Simulation summary

A P-for-Se substitution (PSe) in hexagonal Zr5Pb3Se (P63/mcm, no. 193) (1 in every 4 substituted) was studied in PET-OMat-S (machine-learned potential), where its substitution energy equals -0.46 eV.

A (0 1 0) slab of orthorhombic BaIr2Sn2 (Fddd, no. 70) (5.8 Å slab) was studied in r2SCAN meta-GGA, where its mean distance to the nearest neighbour equals 2.786 Å, its distance between the film's outermost nuclei equals 4.001 Å and its shortest distance between two atoms equals 2.599 Å.

monoclinic Ti2CoIn (C2/m, no. 12) was studied in DFT (PBEsol), where its density of states within about 0.2 eV of the Fermi level equals 0.890 states/eV per atom.

A (0 1 0) slab of monoclinic Cu2ZnSiS3Se (Cm, no. 8) (11.1 Å slab) was studied in HSE06 hybrid DFT, where its mean distance to the nearest neighbour equals 2.203 Å, its distance between the film's outermost nuclei equals 11.26 Å and its shortest distance between two atoms equals 2.059 Å.

A (1 1 0) slab of cubic PuRu (Pm-3m, no. 221) (9.4 Å slab) was studied in mBEEF (remark: doubtful), where its density of states within about 0.2 eV of the Fermi level equals 2.511 states/eV per atom, its spin polarisation near the Fermi level equals 76.03 % and its largest spin moment on one atom equals 5.453 μB.

Within HSE12s, Ga substituting for Si (6-fold site) in Sc2ZrNi4Si4 (Immm) (1 in 16) is found to have a density of states within about 0.4 eV of the Fermi level of 0.390 states/eV per atom.

A neutral O interstitial in SnGe4SSe4 (Cm) (30-atom cell, from the pure elements) was studied in DFT-LDA (remark: doubtful: it includes the strain energy of another functional's geometry), where its formation energy equals -1.23 eV.

A (0 0 1) slab of SC16 gallium arsenide (Pa-3, no. 205) (10.4 Å slab) was studied in r2SCAN meta-GGA, where its computed band gap equals 0.89 eV. Measurements on bulk GaAs (zincblende, F-43m) find a band gap of 1.42 eV (300 K, spectroscopic ellipsometry).

Within WC, a (3 1 1) slab of α′-Ag3In (3.7 Å slab) (remark: doubtful) is found to have a density of states within about 0.2 eV of the Fermi level of 0.468 states/eV per atom.

Within r2SCAN meta-GGA, a (0 0 1) slab of Gd2S3-type yttria (Pnma, no. 62) (6.4 Å slab) is found to have a computed smallest direct gap of 4.092 eV. Experimentally, bulk Y2O3 (Ia-3) has a band gap of 5.6 eV (approximate).

Within r2SCAN meta-GGA, cubic strontium nickelate (SrNiO3) (Pm-3m, no. 221) (remark: doubtful) is found to have a density of states within about 0.4 eV of the Fermi level of 0.717 states/eV per atom, a largest spin moment on one atom of 0.739 μB and a spin polarisation near the Fermi level of -28.95 %.

Within HSE06 hybrid DFT, a (1 1 0) slab of tetragonal Ba2Se3 (I41md, no. 109) (6.4 Å slab) is found to have a mean distance to the nearest neighbour of 2.843 Å, a distance between the film's outermost nuclei of 5.463 Å and a shortest distance between two atoms of 2.374 Å.

A neutral O interstitial in LiBaInCl6 (P312) (27-atom cell, from the pure elements) was studied in r2SCAN meta-GGA, where its formation energy equals 0.82 eV.

A (1 0 0) slab of monoclinic TlCuBiCl6 (C2, no. 5) (3.5 Å slab) was studied in DFT-LDA, where its magnetic moment equals 0.11 μB per atom.

Within OFR2, monoclinic ordered AgGaS0.5Te1.5 (C2, no. 5) is found to have a volume of 27.4 Å³ per atom.

Within r2SCAN-L, tetragonal Ta2MoPd (P4/mmm, no. 123) is found to have a computed band gap of 0.00 eV.

A neutral vacant Ga site (VGa) (next to 1 As and 3 P) in orthorhombic Ga3P2As (Pmn21, no. 31) (relative to the pure elements, supercell of 24 atoms) was studied in SevenNet-l3i5 (machine-learned potential), where its formation energy equals 2.98 eV.

Within DFT (PBEsol), an In-for-Zn substitution (InZn) (site 2 of 2) in hexagonal La4Zn3Si5 (P-6m2, no. 187) (1 in every 9 substituted) is found to have a density of states within about 0.4 eV of the Fermi level of 0.439 states/eV per atom.

A Pb-for-Sn substitution (PbSn) (site 2 of 3) in orthorhombic Ca2RhIr3Sn4 (C222, no. 21) (1 in every 12 substituted) was studied in r2SCAN+SOC, where its density of states within about 0.4 eV of the Fermi level equals 0.472 states/eV per atom.

A neutral Ru-on-Co antisite defect (RuCo) (next to 8 Al, 3 Co and 3 Ni) in orthorhombic RuCo2Ni3Al6 (Pmm2, no. 25) (24 atoms per supercell) was studied in r2SCAN meta-GGA (remark: doubtful), where its net spin moment of the cell equals 1.175 μB and its largest spin moment on one atom equals 0.683 μB.

A (1 0 1) slab of tetragonal CaPd4In2 (I4/mcm, no. 140) (11.6 Å slab) was studied in GAM, where its density of states within about 0.2 eV of the Fermi level equals 0.455 states/eV per atom.

A Zr-for-Hf substitution (ZrHf) (3-fold site) in hexagonal ordered Hf2Se0.5S0.5 (P-6m2, no. 187) (1 in every 16 substituted) was studied in DFT (PBEsol), where its substitution energy equals -0.08 eV.

Within vdW-DF2, a Cd-for-Ga substitution (CdGa) in L12 ScGa3 (1 in every 24 substituted) (remark: doubtful: it includes the strain energy of another functional's geometry) is found to have a substitution energy of 0.36 eV.

Within r2SCAN+SOC, a (0 0 1) slab of orthorhombic Zr3NbN3 (Cmcm, no. 63) (9.2 Å slab) is found to have a surface energy of 1.67 J/m².

Within DFT (PBEsol), tetragonal CrIr (P4/mmm, no. 123) is found to have a density of states within about 0.2 eV of the Fermi level of 0.926 states/eV per atom and a mean Fermi velocity of 4.266 10⁵ m/s.

Within r2SCAN meta-GGA, orthorhombic RhCoNi4Al6 (Pmm2, no. 25) is found to have a lattice constant a of 2.920 Å, a lattice constant b of 5.754 Å and a lattice constant c of 8.581 Å.

A (0 1 0) slab of monoclinic Sc2AgGa2 (C2/m, no. 12) (8.5 Å slab) was studied in r2SCAN+SOC, where its density of states within about 0.2 eV of the Fermi level equals 0.789 states/eV per atom.

Within AM05, a (10-10) slab of trigonal Rh5Co (P-3m1, no. 164) (9.2 Å slab) is found to have a density of states within about 0.2 eV of the Fermi level of 1.610 states/eV per atom, a spin polarisation near the Fermi level of -7.94 % and a largest spin moment on one atom of 1.790 μB.

A neutral vacant P site (VP) (next to 4 La and 2 Y) in tetragonal LaYP2 (P4/mmm, no. 123) (32 atoms per supercell) was studied in DFT-LDA, where its density of states within about 0.4 eV of the Fermi level equals 0.261 states/eV per atom.

Within MACE-MPA-0 (machine-learned potential), Ni3GeSe4 (I-42m) is found to have a shear modulus (Hill average) of 16.88 GPa, a Young's modulus (Hill average) of 47.10 GPa, an elastic constant C11 of 84.25 GPa, an elastic constant C12 of 71.80 GPa, an elastic constant C13 of 68.95 GPa and an elastic constant C33 of 84.63 GPa.

A (0 0 1) slab of orthorhombic TlCO2H (Pnna, no. 52) (5.8 Å slab) was studied in HISS+SOC, where its computed band gap equals 4.26 eV.

Within PET-OMat-S (machine-learned potential), orthorhombic ordered MgSc2Sn0.5Si1.5 (Amm2, no. 38) is found to have a transverse speed of sound in a polycrystal of 3.759 km/s and an elastic Debye temperature of 458.0 K.